First-principles data

Task: estimate the LDA result for Ag2In2SSe3 [C2].
Answer: volume 25.5 Å^3/atom

Task: estimate the SevenNet-0 (machine-learned potential) result for Sn [I4/mmm, No. 139].
Answer: volume 38.7 Å^3/atom
In experiments on Sn (I41/amd), the volume is 27.05 Å³/atom (diffraction).

Q: What does LDA give for Ti₃C₂Si [P6₃/mmc, No. 194]?
A: The volume is 11.6 Å^3/atom.
Experiment gives it a volume of 11.96 Å³/atom (diffraction).

Q: What does LDA give for rutile MgF₂ (under biaxial strain of +3% in the (001) plane)?
A: The volume is 10.9 Å^3/atom.
In experiments on unstrained MgF2 (P42/mnm), the volume is 10.73 Å³/atom (diffraction).